Calculated properties

| crystal | space group | system | experimental value | theory | work function [eV] |
|---|---|---|---|---|---|
| orthorhombic Ti2NiSn | #40 | (100) facet, 4.6 Å film | - | PW91 | 3.96 |
| hcp Co | - | (0001) facet, 6.0 Å film | work function = 5.1 eV (hcp, (0001) face, 300 K, photoemission) | DFT (LDA) | 5.05 |
| GeO2 | I41/amd | (001) surface, 11.4 Å film | GeO2 (rutile, P42/mnm): work function = 5.5 eV | DFT-PBE | 6.90 |
| NbW2MoSi8 | Cmmm | (010) surface, 7.9 Å film | - | DFT-PBEsol | 4.44 |